Nb3Al3C5 [P63/mmc] by PBEsol => bulk modulus B_0 233 GPa
SrHfSe₃ [Pm3̄m, No. 221] by MACE-MPA-0 (machine-learned potential) => bulk modulus B_0 64 GPa
MgCu4O5 [I-4m2] by PET-OMat-S (machine-learned potential) => bulk modulus B_0 130 GPa
TaWS₈ [P422, No. 89] by PBE => bulk modulus B_0 72 GPa
Cu2InAlO4 [P-3m1] by SevenNet-l3i5 (machine-learned potential) => bulk modulus B_0 148 GPa
TiSiO₄ [F4̄3m, No. 216] by MACE-MPA-0+D3(BJ) (machine-learned potential) => bulk modulus B_0 106 GPa
SrPdO₂ [P4/mmm, No. 123], on the lattice of BaPdO2 by PBEsol => bulk modulus B_0 74 GPa
Pd₂AgBi [Fm3̄m, No. 225] by PBE => bulk modulus B_0 106 GPa
TaNbC2 [P-6] by PET-OMat-S (machine-learned potential) => bulk modulus B_0 258 GPa
PdAgCuBi [P3m1] by PET-OMAD-S (machine-learned potential) => bulk modulus B_0 93 GPa
Ba₄PbSn₅O₁₅ [P4/mmm, No. 123] by MACE-MPA-0 (machine-learned potential) => bulk modulus B_0 135 GPa
La₃TiAl₂O₉ [P4/mmm, No. 123] by SevenNet-l3i5 (machine-learned potential) => bulk modulus B_0 194 GPa
In₃GaYN₅ [R3m, No. 160] by PET-OMat-S (machine-learned potential) => bulk modulus B_0 120 GPa
rock-salt TiC [Fm-3m] by PET-OMat-S (machine-learned potential) => bulk modulus B_0 241 GPa [experimental value: bulk modulus = 242 GPa (rock-salt)]
Li3Pb [Fm-3m] by PBE => bulk modulus B_0 26 GPa
Ag by PBE => bulk modulus B_0 92 GPa [experimental value: bulk modulus = 101 GPa]
bcc Fe [Im-3m] by LDA => bulk modulus B_0 257 GPa [experimental value: bulk modulus = 168 GPa (α, 300 K)]
PtZnGe2 [P-3m1] by PBE => bulk modulus B_0 82 GPa
La₂AlNiO₆ [P4/mmm, No. 123] by MACE-MPA-0 (machine-learned potential) => bulk modulus B_0 183 GPa
Mn₂Ni₄AuSi [R3̄m, No. 166] by SevenNet-l3i5 (machine-learned potential) => bulk modulus B_0 149 GPa
ScZnInO4 [R3m] by MACE-MPA-0 (machine-learned potential) => bulk modulus B_0 135 GPa
CuGaO2 [P-6m2] by MACE-MPA-0 (machine-learned potential) => bulk modulus B_0 144 GPa [experimental value: CuGaO2 (delafossite, R-3m): bulk modulus = 202 GPa (powder)]
W3CrB8 [P3m1] by SevenNet-l3i5 (machine-learned potential) => bulk modulus B_0 323 GPa
monoclinic RbH₂PO₄ [P2₁/c, No. 14] by PBE => bulk modulus B_0 22 GPa
layered hexagonal ScN, started as wurtzite by MACE-MPA-0 (machine-learned potential) => bulk modulus B_0 168 GPa [experimental value: ScN (Fm-3m): bulk modulus = 221 GPa (powder, synchrotron XRD in a diamond anvil cell to 53.9 GPa)]
Bi₆Te₅Se [P3m1, No. 156] by GFN1-xTB (tight binding) => bulk modulus B_0 73 GPa
CdHg₅S₆ [Pm, No. 6] by PBE => bulk modulus B_0 51 GPa
Cd₇S₅Se₂ [I4̄m2, No. 119] by PET-OMAD-S (machine-learned potential) => bulk modulus B_0 57 GPa
AgZn₂InS₄ [I4̄2m, No. 121] by SevenNet-0 (machine-learned potential) => bulk modulus B_0 60 GPa
Mo by r2SCAN => bulk modulus B_0 275 GPa [experimental value: bulk modulus = 261 GPa (fiber)]
rock-salt NdTe by PBE => bulk modulus B_0 52 GPa
NbN [Fm-3m], on the lattice of HfN by PET-MAD-S 1.6 (machine-learned potential) => bulk modulus B_0 182 GPa [experimental value: unstrained NbN (Fm-3m): bulk modulus = 292 GPa (single crystal, from measured single-crystal elastic constants)]